DFT-PBEsol gives SrAgZn$_2$In (Imm2) a density of states within about 0.2 eV of the Fermi level of 0.530 states/eV per atom, a Drude plasma energy (mean over directions) of 6.089 eV and a resistivity times mean free path, ρλ (mean over directions) of 11.03 10⁻¹⁶ Ω m².

DFT-r2SCAN predicts that Co$_2$TiSi$_2$ (I4/mmm) (on the lattice of Co2HfSi2) has a density of states within about 0.2 eV of the Fermi level of 0.523 states/eV per atom, a Drude plasma energy (mean over directions) of 4.143 eV, a Drude plasma energy (in the basal plane) of 3.493 eV, a Drude plasma energy (along c) of 5.204 eV, a resistivity times mean free path, ρλ (mean over directions) of 12.30 10⁻¹⁶ Ω m² and a resistivity times mean free path, ρλ (in the basal plane) of 16.05 10⁻¹⁶ Ω m².

r²SCAN+D3(BJ)-ATM predicts that LaRh2B2P (I4/mmm) has a density of states within about 0.2 eV of the Fermi level of 0.087 states/eV per atom.

r²SCAN+rVV10 gives InB$_3$P$_3$As (P3m1) a density of states within about 0.2 eV of the Fermi level of 0.179 states/eV per atom.

DFT (LDA) predicts that CrB-type scandium monosilicide has a density of states within about 0.2 eV of the Fermi level of 0.514 states/eV per atom and a mean Fermi velocity of 4.305 10⁵ m/s.

DFT-PBEsol gives Zr$_2$RuRh (Fm$\bar{3}$m) a density of states within about 0.2 eV of the Fermi level of 0.756 states/eV per atom, a mean Fermi velocity of 3.913 10⁵ m/s, a shear modulus (Hill average) of 43.69 GPa, a Young's modulus (Hill average) of 121.7 GPa, an elastic constant C11 of 227.2 GPa and an elastic constant C12 of 169.8 GPa.

HISS gives Y$_2$Ni$_2$CSi$_2$ (C2/m) (at 1.5 GPa) a density of states within about 0.2 eV of the Fermi level of 0.354 states/eV per atom.

When Rh (Fm-3m) is measured, the plasma energy is 5.19 eV (from infrared Drude fit, optical), the plasma energy is 4.16 eV (from infrared Drude fit, optical) and the product of resistivity and mean free path is 4.5 10⁻¹⁶ Ω m² (film, by Fuchs' model, Fuchs-Sondheimer fit of resistivity against thickness). DFT-r2SCAN predicts that hcp Rh (P63/mmc) has a density of states within about 0.2 eV of the Fermi level of 1.641 states/eV per atom, a Drude plasma energy (mean over directions) of 8.451 eV, a Drude plasma energy (in the basal plane) of 7.926 eV, a Drude plasma energy (along c) of 9.415 eV, a resistivity times mean free path, ρλ (mean over directions) of 3.692 10⁻¹⁶ Ω m² and a resistivity times mean free path, ρλ (in the basal plane) of 4.529 10⁻¹⁶ Ω m².

DFT (LDA) predicts that Sc3AuZn3Si2 (P-62m) has a density of states within about 0.2 eV of the Fermi level of 0.243 states/eV per atom.

MS0 predicts that Ag$_2$ScGe (P4/mmm) has a density of states within about 0.2 eV of the Fermi level of 0.509 states/eV per atom.

mBEEF predicts that Mo$_2$P$_3$ (P$\bar{6}$m2) has a density of states within about 0.2 eV of the Fermi level of 0.183 states/eV per atom.

DFT-r2SCAN predicts that Al$_8$Ge (I4/mmm) has a density of states within about 0.2 eV of the Fermi level of 0.378 states/eV per atom.

vdW-DF3-opt2 gives ScMo$_5$ (C2/m) a density of states within about 0.2 eV of the Fermi level of 0.697 states/eV per atom.

rev-vdW-DF2 predicts that NiAu$_2$CuSn$_2$ (Immm) (at 16 GPa) has a density of states within about 0.2 eV of the Fermi level of 0.371 states/eV per atom.

DFT-r2SCAN predicts that NiAuAgIn2 (P3m1) has a density of states within about 0.2 eV of the Fermi level of 0.454 states/eV per atom.

DFT-HSE06 predicts that B2 CoGa (Pm$\bar{3}$m) has a density of states within about 0.2 eV of the Fermi level of 0.270 states/eV per atom and a mean Fermi velocity of 3.712 10⁵ m/s.